PET-OMat-S (machine-learned potential) run on WMoSi4 (P4/mmm) finished: enthalpy of formation = -0.4 eV/atom
PBE run on nickel, slab cut parallel to the (001) plane, ≈9 Å thick, Ni → Pd substitution at the outermost Ni sites finished: total magnetic moment per atom = 0.5 μB per atom
PBEsol run on KIn2Ga2 (I4/mmm) finished: density of states N(E) averaged over approximately E_F ± 0.2 eV = 0.268 states/eV per atom
PBEsol run on In2GaAs3 (Imm2), (100) facet, 8.4 Å thick film finished: ⟨d_NN⟩ = 2.507 angstrom, slab thickness d between the centres of the outermost atoms = 6.894 angstrom, minimum nearest-neighbour distance = 2.430 angstrom
PBE run on InAl6 (C2/m), (100) facet, 14.2 Å thick film finished: electron work function = 3.8 eV
PBE run on YTi3O6 (R3) finished: enthalpy of formation = -3.0 eV/atom
PBEsol run on PdIn4 (Ccce) finished: density of states N(E) averaged over approximately E_F ± 0.4 eV = 0.490 states/eV per atom
PET-MAD-S 1.6 (machine-learned potential) run on Ta2WN3 (P-62m), (10-10) facet, 13.4 Å thick film finished: surface energy σ = 3.0 J/m^2
optB88-vdW run on boron nitride (P-6m2), neutral fluorine in an interstitial position, in the nitrogen-rich limit, using a cell of 36 atoms (remark: doubtful: it includes the strain energy of another functional's geometry) finished: formation energy E_f = 0.0 eV
PBE run on CuHf2Sb3 (P-4m2), Zn substituting for Cu, 1 in 4 finished: density of states N(E) averaged over approximately E_F ± 0.4 eV = 0.526 states/eV per atom
PBEsol run on YSi2 (P6/mmm), neutral Si vacancy, 24-atom cell, Y-rich finished: formation energy E_f = -1.3 eV
PBEsol run on TaWN2 (Imm2), (100) facet, 8.8 Å thick film finished: electron work function = 4.5 eV
PBE run on niobium tetratelluride (P4/mcc) finished: max. Γ phonon freq. (computed cell) = 219.5 cm⁻¹
vdW-DF-cx run on In3GaSb4 (Cm), (010) facet, 6.9 Å thick film finished: ionisation energy = 4.6 eV
PBE run on MgHfSi2O7 (C2), gold at the magnesium position, 1 of 4 replaced finished: substitutional energy = 7.1 eV
LDA run on NbMo (Cmmm), (010) surface, 18.2 Å film (remark: doubtful: it includes the strain energy of another functional's geometry) finished: surface energy σ = 2.8 J/m^2
HSEsol run on Ga4PAs3 (Amm2) finished: computed band gap = 1.6 eV; vs experiment: Ga4PAs3 (alloy, F-43m): band gap 1.72 eV (film, photoluminescence)
PET-OMat-S (machine-learned potential) run on Li3InGa (R3m) (remark: without LO-TO splitting) finished: highest optical phonon frequency at Γ = 366 cm⁻¹
PBE run on Cr3GeN (P-421m), (100) facet, 5.3 Å thick film (remark: doubtful) finished: ⟨d_NN⟩ = 1.988 angstrom, slab thickness d between the centres of the outermost atoms = 4.041 angstrom, minimum nearest-neighbour distance = 1.806 angstrom
r2SCAN+D3(BJ) run on anhydrous lithium hydroxide (P4/nmm), freestanding sheet, 2L finished: electron affinity (EA) = 0.6 eV
PBEsol run on RuIr (R-3m), (11-20) facet, 4.0 Å thick film finished: surface energy σ = 3.3 J/m^2
MACE-MPA-0 (machine-learned potential) run on GeSnSi4N8 (Pm) finished: Hill shear modulus = 80.66 GPa, Young's modulus E in the Hill approximation = 208.5 GPa, max. Γ phonon freq. (computed cell) = 976.6 cm⁻¹, formation energy referenced to the Pm phases of GeSi5N8 and GeSn5N8 = 53.51 meV atom⁻¹, Hill-averaged Poisson ratio = 0.292, empirical Vickers hardness estimate = 12.18 GPa
PBEsol run on ScInN2 (C2/m) finished: average volume per atom = 12 A^3/atom
PBEsol run on Ge2Sb2Te5 (Cm), (010) surface, 12.0 Å film finished: electron affinity (EA) = 4.2 eV